Tl5Bi3 (I4/mcm), [100] axis strained uniaxially by +1.5% by DFT (PBEsol) → density of states within about 0.4 eV of the Fermi level 0.506 states/eV per atom
Fe (I4/mmm), -1% biaxial strain in the (001) plane by SCAN → density of states within about 0.4 eV of the Fermi level 0.985 states/eV per atom, largest spin moment on one atom 2.155 μB; vs experimental value: unstrained Fe (γ (fcc)): ordered moment = 0.7 μB (for Fe, precipitates in fcc copper, 1.5-4.6 K, neutron diffraction)
CoNiSi4 (C2/m) by DFT-LDA → density of states within about 0.4 eV of the Fermi level 0.203 states/eV per atom
PdNiSi2 (Pmm2), uniaxially strained by -2.25% along [001], zero transverse strain by DFT (PBE) (remark: doubtful) → density of states within about 0.4 eV of the Fermi level 0.280 states/eV per atom, energy relative to the unstrained cell 6.816 meV/atom, uniaxial stress, positive in tension -8.026 GPa
TaPI (P-6m2), +4.5% shear strain between [11-20] and [1-100] by PBE+D3(BJ) → density of states within about 0.4 eV of the Fermi level 0.585 states/eV per atom, energy relative to the unstrained cell 6.914 meV/atom, shear stress 2.242 GPa
Li3Co2NiO6 (C2/m), +1.6% (001) biaxial strain, out-of-plane dimension fixed by DFT (PBEsol) (remark: doubtful) → density of states within about 0.4 eV of the Fermi level 0.450 states/eV per atom
Nb5WC3B3 (P3m1), external pressure of 7.5 GPa by BLYP → density of states within about 0.4 eV of the Fermi level 0.435 states/eV per atom
V4AlS8 (F-43m) by DFT (PBE) → density of states within about 0.4 eV of the Fermi level 0.406 states/eV per atom, spin polarisation near the Fermi level -27.91 %, largest spin moment on one atom 1.207 μB
Hg4Cr2As3I3 (Pm), spin-polarized, FM by DFT-LDA → density of states within about 0.4 eV of the Fermi level 0.237 states/eV per atom, spin polarisation near the Fermi level 64.85 %, largest spin moment on one atom 4.227 μB
Ge2BiSb3Te8 (C222) by DFT (PBE) → density of states within about 0.4 eV of the Fermi level 0.373 states/eV per atom
PtSSe (P3m1), [1-100] axis strained uniaxially by +1% by PBE+D3(BJ) → density of states within about 0.4 eV of the Fermi level 0.211 states/eV per atom, energy relative to the unstrained cell 0.837 meV/atom, uniaxial stress, positive in tension 1.502 GPa
γ′-tetracobalt nitride, spin-polarized, FM by r2SCAN+rVV10 → density of states within about 0.4 eV of the Fermi level 0.848 states/eV per atom, spin polarisation near the Fermi level -76.65 %, largest spin moment on one atom 2.115 μB; vs experimental value: Co4N (Pm-3m): ordered moment = 1.48 μB (film, for Co, 300 K, XMCD)
NaMo6Se8 (R-3), +3% biaxial strain in the (10-10) plane by GFN1-xTB (tight binding) → density of states within about 0.4 eV of the Fermi level 0.906 states/eV per atom, energy relative to the unstrained cell 11.02 meV/atom, mean in-plane stress, positive in tension 2.742 GPa
VPt2Si3 (Pmc2_1), under biaxial strain of +1.2% in the (001) plane by TPSS → density of states within about 0.4 eV of the Fermi level 0.365 states/eV per atom
Hf2Co12P7 (P-6), spin-polarized, FM by DFT (PBEsol) → density of states within about 0.4 eV of the Fermi level 0.752 states/eV per atom, spin polarisation near the Fermi level -14.04 %, largest spin moment on one atom 0.612 μB
HfV3O8 (C2/m) by r2SCAN meta-GGA → density of states within about 0.4 eV of the Fermi level 0.389 states/eV per atom, spin polarisation near the Fermi level 99.72 %, largest spin moment on one atom 1.116 μB
Ti3Mo3Co7 (R3m) by r2SCAN+rVV10 → density of states within about 0.4 eV of the Fermi level 1.266 states/eV per atom
TaVSe5 (C2/m) by DFT-LDA → density of states within about 0.4 eV of the Fermi level 0.531 states/eV per atom
HfVO4 (Pc), under biaxial strain of +0.75% in the (010) plane by DFT (PBEsol) → density of states within about 0.4 eV of the Fermi level 0.348 states/eV per atom, spin polarisation near the Fermi level 97.08 %, largest spin moment on one atom 0.756 μB, energy relative to the unstrained cell 1.138 meV/atom, mean in-plane stress, positive in tension 2.360 GPa
TaNb5Mo6Al4 (C2), under biaxial strain of +1.2% in the (001) plane by r2SCAN meta-GGA (remark: doubtful) → density of states within about 0.4 eV of the Fermi level 0.806 states/eV per atom
ZrFe4Al8 (I4/mmm), spin-polarized, FM by DFT (PBEsol) → density of states within about 0.4 eV of the Fermi level 0.553 states/eV per atom, spin polarisation near the Fermi level -18.65 %, largest spin moment on one atom 1.280 μB
ZrHf7Si8 (Pmmm) by DFT (PBEsol) → density of states within about 0.4 eV of the Fermi level 0.499 states/eV per atom
W4As3Te2I3 (Pm) by r2SCAN+rVV10 → density of states within about 0.4 eV of the Fermi level 0.436 states/eV per atom
tin ditelluride (Fd-3m), under biaxial strain of -3% in the (001) plane by PBE+D3(BJ) → density of states within about 0.4 eV of the Fermi level 0.640 states/eV per atom, mean in-plane stress, positive in tension -1.391 GPa